First-principles data

## NbMo3S7Se [P3m1]
GFN1-xTB (tight binding) results
remark: doubtful: it relaxed to a cell whose proportions differ from the given one's by over 8%
volume: 17.6 Å³ per atom

## zinc-blende ZnSe, (001) biaxial strain, ε = -1.5%
LDA results
volume: 21.5 Å³ per atom
expt.: unstrained ZnSe (F-43m): volume 22.55 Å³/atom (diffraction)

## Ta2VSi6 [C222]
PBEsol results
volume: 13.8 Å³ per atom

## monoclinic ordered KCuCl$_{1.5}$Br$_{1.5}$ [Cm]
PBEsol results
volume: 24.8 Å³ per atom

## trigonal Nb$_6$CN$_2$ [P-3m1]
r2SCAN results
volume: 13.8 Å³ per atom

## monoclinic hafnium titanium iridium silicide Hf$_2$Ti$_5$IrSi$_8$ [Pm]
PET-OMat-S (machine-learned potential) results
volume: 15.3 Å³ per atom

## calcite-type NaNO$_3$, (0001) biaxial strain, ε = -0.75%
PBE results
volume: 13.1 Å³ per atom
expt.: unstrained NaNO3 (R-3c): volume 12.69 Å³/atom (diffraction)

## monoclinic Li$_4$H$_3$O$_3$Br [P2$_1$/m]
PW91 results
volume: 12.5 Å³ per atom
expt.: volume 12.19 Å³/atom (diffraction)

## hexagonal ordered W$_{0.75}$Mo$_{0.25}$S$_2$ [P-6m2]
GFN1-xTB (tight binding) results
remark: doubtful: it relaxed to a cell whose proportions differ from the given one's by over 8%
volume: 17.1 Å³ per atom

## tetragonal GaN$_5$O$_{14}$ [I-4], 3 GPa
PET-OMat-S+D3(BJ) (machine-learned potential) results
volume: 11.2 Å³ per atom
expt.: GaN5O14 (C2) at ambient pressure: volume 12.78 Å³/atom (173 K, diffraction)

## orthorhombic iridium cobalt silicide IrCo$_7$Si$_4$ [Pmm2]
PET-OMat-S (machine-learned potential) results
volume: 11.3 Å³ per atom

## Lu2Ni12P7 [P-6], +3% biaxial strain in the (0001) plane
PET-OMAD-S (machine-learned potential) results
volume: 12.2 Å³ per atom

## monoclinic ordered NiGe$_{0.25}$Si$_{0.75}$ [Pm]
SevenNet-0 (machine-learned potential) results
volume: 12.6 Å³ per atom

## tetragonal GdCr$_4$Ga$_2$ intermetallic [P4$_2$/mnm]
PBE+U results
volume: 16.1 Å³ per atom

## Na6S5O [P31m], +2.4% biaxial strain in the (0001) plane
PET-OMAD-S (machine-learned potential) results
volume: 21.6 Å³ per atom

## hexagonal Pd$_2$Na intermetallic [P6$_3$/mmc], (0001) biaxial strain, ε = -1.2%
PET-MAD-S 1.6 (machine-learned potential) results
volume: 17.5 Å³ per atom

## tetragonal lithium copper phosphide LiCu$_2$P$_2$ [I4/mmm], uniaxial strain ∥ [001]: +1.2%
PBE results
volume: 14.5 Å³ per atom
expt.: unstrained LiCu2P2 (I4/mmm): volume 14.43 Å³/atom (diffraction)

## rhombohedral Lu$_2$Zn$_{17}$ intermetallic [R-3m], (0001) biaxial strain, ε = +2.4%
r2SCAN results
volume: 15.7 Å³ per atom
expt.: unstrained Lu2Zn17 (R-3m): volume 15.85 Å³/atom (diffraction)

## Mn3PtCu2Al6 [P2/m], at 4.5 GPa
SevenNet-0 (machine-learned potential) results
volume: 12.9 Å³ per atom

## hexagonal lithium beryllium antimonide LiBeSb [P6$_3$/mmc]
PET-MAD-S 1.6 (machine-learned potential) results
volume: 19.7 Å³ per atom
expt.: LiBeSb (P63mc): volume 16.78 Å³/atom (diffraction)

## rhombohedral ordered Si$_{0.5}$Ge$_{0.5}$ [R-3m]
GFN1-xTB (tight binding) results
volume: 23.0 Å³ per atom

## orthorhombic iron germanide FeGe$_2$ [Fmmm]
PBE results
volume: 14.4 Å³ per atom

## trigonal SiC [P3m1]
PBE results
volume: 10.5 Å³ per atom
expt.: SiC (R3m): volume 10.35 Å³/atom (diffraction)

## tetragonal Hf$_2$AgCd intermetallic [P4mm], (001) biaxial strain, ε = -1.5%
PBEsol results
volume: 19.7 Å³ per atom